DFT results

LDA (VWN) gives the (10-10) surface plane of hexagonal close-packed Zn (11.3 Å thick film) a calculated band gap Eg of 0.0 eV. In experiments on bulk Zn (P63/mmc), the band gap is 0 eV (a metal, no gap).
rVV10 predicts that a sheet of Ge2SSe (Pmc21) (3 layers) (remark: doubtful) has an EA of 3.6 eV.
DFT-PBE gives CsCl-type CuSc a unit-cell edge length a of 3.258 angstrom, a mass density of 5.209 g cm⁻³, a mean NN distance of 2.822 angstrom and a mean interatomic distance between copper and its 8 nearest neighbouring atoms of 2.822 angstrom. As measured, it has a = 3.256 Å (CsCl type, 298 K).
DFT-PBE predicts that the (010) surface plane of Nb2AsP (Pc) (4.8 Å thick film) has an electron work function of 4.8 eV.
r²SCAN+rVV10 gives a Hf-on-Ti substitution (HfTi) (site 1 of 3) in Ti3NbSi4 (Pmmm) ((001) biaxial strain ε∥ = +1% (ordered-cell indexing), 16.7% Hf) a DOS within ~0.4 eV of EF of 0.527 states/eV per atom.
MEAM (force field) gives NiFeMn2 (P4mm) a cell volume per atom of 12 Å³/atom.
DFT-PBEsol predicts that the (110) surface plane of In2Si2O7 (C2/m) (5.2 Å thick film) has a specific surface energy of 1.0 J/m2.
optB86b-vdW predicts that Pb4Si4C5Ge3 (Pm) (remark: doubtful: it includes the strain energy of another functional's geometry) has a ΔHf of 0.7 eV/atom.
PET-OMat-S (machine-learned potential) gives a neutral S-on-W antisite defect (SW) in WTaSSe3 (P3m1) (24-atom simulation cell, with respect to the elemental phases) (remark: doubtful: it includes the strain energy of another functional's geometry) an E_form of 5.3 eV.
optB88-vdW predicts that a freestanding sheet of ZrTe2 (P-3m1) (3-layer-thick film) has a calculated band gap Eg of 0.0 eV.
DFT-PBEsol gives the (110) surface plane of sphalerite ZnSe (10.0 Å thick film) an IP of 5.7 eV. In the lab, it shows an ionisation energy of 6.82 eV ((110) face).
DFT-PBEsol predicts that WTaO4 (Cmmm) has a unit-cell edge length a of 7.008 angstrom, a b lattice parameter of 7.052 angstrom, a c-axis length of 2.757 angstrom, a mass density of 10.45 g cm⁻³, a mean NN distance of 1.992 angstrom and a minimum atomic pair distance r_min of 1.972 angstrom.